PdF4 [I41md] | DFT-HSE06 | atomic volume 13 A^3/atom; vs experiment: PdF4 (Fdd2): volume = 12.57 Å³/atom (diffraction)
InGa4P5 [R3m] | MACE-MPA-0+D3(BJ) (machine-learned potential) | atomic volume 21 A^3/atom
Hf3Zr2C5 [I4/mmm] | DFT-PBEsol | atomic volume 12 A^3/atom
lanthanum diantimonide [P4/nmm] | N12 | atomic volume 29 A^3/atom